Simulation summary

Q: What does the study of a defect (r2SCAN, against HSE06's band edges) give for an O-for-Ge substitution (OGe) in In4GeS4 (space group Pa-3)?
A: The formation energy of the defect with the Fermi level at mid-gap, under growth conditions that favour it is 2.65 eV.

Task: estimate the r2SCAN+rVV10 result for La3AlSn3 (space group C2/m).
Answer: average volume per atom 29.2 Å³ per atom

Task: estimate the r2SCAN result for Fe2RbP2 (space group I4/mmm).
Answer: density 4.15 g/cc, E_compound − E_competing phases -61 meV/atom and energy of cohesion 3.87 eV atom⁻¹

Q: What does r2SCAN give for BaPt5Si2 (space group Immm)?
A: The net spin moment is 0.00 μB per atom.

Q: What does r2SCAN+rVV10 give for a neutral Cd-site vacancy (VCd) in CdSiAsP (space group Cc) (Cd-rich)?
A: The ΔEf is 2.64 eV.

Task: estimate the HSE06 result for a neutral O vacancy in Ga4TiO8 (space group C2/m) (O-rich).
Answer: ΔEf 4.05 eV

Task: estimate the r2SCAN+rVV10 result for CdCuLaAs2 (space group P3m1).
Answer: average volume per atom 22.9 Å³ per atom

Task: estimate the PBE0 result for CaBa15O4F24 (space group Cm).
Answer: theoretical Eg 5.80 eV

Q: What does r2SCAN+rVV10 give for a (2 1 0) slab of Al2SrTe4 (space group P4/nbm)?
A: The surface energy σ is 0.43 J/m2.

Task: estimate the r2SCAN+rVV10 result for InEu2Ge (space group Pbcm).
Answer: shear modulus μ 28 GPa and elastic modulus (E) 71 GPa

Task: estimate the HSE06 result for In17GaMo3O36 (space group P1).
Answer: net spin moment 0.00 μB per atom

Task: estimate the LDA result for HfSc3Si8 (space group Pmm2).
Answer: density 4.74 g/cc, E_compound − E_competing phases 3 meV/atom and DOS at EF 0.31 per eV per atom

Task: estimate the PBEsol result for ZrAl4C4 (space group P-3m1).
Answer: average volume per atom 11.7 Å³ per atom

Task: estimate the HSE06+D3 result for tetragonal BiOI (space group P4/nmm).
Answer: formation energy from the elements -1.00 eV atom⁻¹

Q: What does r2SCAN give for TcTa2 (space group I4/mmm)?
A: The formation energy from the elements is -0.45 eV atom⁻¹.

Task: estimate the r2SCAN result for PtZrGe (space group Pnma).
Answer: density 11.60 g/cc, E_compound − E_competing phases 58 meV/atom, energy of cohesion 6.15 eV atom⁻¹ and DOS at EF 0.07 per eV per atom

Q: What does r2SCAN give for FeNd3O6 (space group Cmc2_1)?
A: The average volume per atom is 15.0 Å³ per atom.

Task: estimate the r2SCAN result for Ga6Ca5O14 (space group Cmc2_1).
Answer: formation energy from the elements -2.59 eV atom⁻¹

Q: What does r2SCAN give for W2Nd2C3 (space group C2/m)?
A: The density is 10.32 g/cc, the E_compound − E_competing phases is -18 meV/atom and the DOS at EF is 0.27 per eV per atom.

Q: What does r2SCAN give for CoZn3 (space group P63/mmc) (no spin)?
A: The theoretical Eg is 0.00 eV.

Q: What does r2SCAN give for a neutral La-site vacancy (VLa) in In2RhLa (space group Cmcm) (La-rich)?
A: The ΔEf is 2.71 eV.

Q: What does r2SCAN+rVV10 give for In3CuSe5 (space group P1)?
A: The shear modulus μ is 19 GPa and the elastic modulus (E) is 48 GPa.

Q: What does HSE06 give for InPS4 (space group I-4)?
A: The theoretical Eg is 3.51 eV.
Measurements on InPS4 (I-4) find a band gap of 3.44 eV.

Q: What does r2SCAN give for a (1 1 0) slab of Ga3Na3Te2O12 garnet?
A: The valence band maximum below the vacuum level is 4.41 eV.

Task: estimate the r2SCAN result for Bi2PrO4Br (space group P4/mmm).
Answer: formation energy from the elements -2.09 eV atom⁻¹

Task: estimate the r2SCAN result for In4RhMg (space group I4/mcm).
Answer: density 7.50 g/cc, E_compound − E_competing phases 10 meV/atom, energy of cohesion 3.09 eV atom⁻¹ and DOS at EF 0.43 per eV per atom

Task: estimate the r2SCAN result for a (2 0 -1) slab of Ir5Mn (space group P2/m).
Answer: surface energy σ 2.39 J/m2

Q: What does r2SCAN give for the (10-17) surface of Y4Rh9Si5 (space group R-3m)?
A: The surface energy σ is 1.79 J/m2.

Q: What does r2SCAN+U give for a neutral O-site vacancy (VO) in Ti2PbCaO6 (space group Amm2)?
A: The total magnetic moment change ΔM upon vacancy formation is 0.00 Bohr magnetons.

Q: What does py-sc-fermi, on r2SCAN+rVV10's energies with HSE06's band edges give for In3BiS6 (space group P2_1/m)?
A: The log₁₀ of the number of donor atoms incorporated in the lattice per cubic centimeter is 19.7, the common logarithm of the number of conduction electrons per cubic centimetre at room temperature is 9.6 and the distance of the Fermi level below the conduction band edge (Ec − EF) at room temperature is 0.58 eV.

Task: estimate the the study of doping limits (r2SCAN, against HSE06's band edges) result for Al2InN3 (space group P6_3mc).
Answer: p-type doping limit above the VBM 1.26 eV, n-type doping limit below the conduction band minimum -0.93 eV and max(n-type doping limit below CBM, p-type doping limit above VBM) 1.26 eV

Q: What does r2SCAN give for a (1 0 1) slab of Sc2BaS4 (space group Pnma)?
A: The surface energy σ is 0.75 J/m2.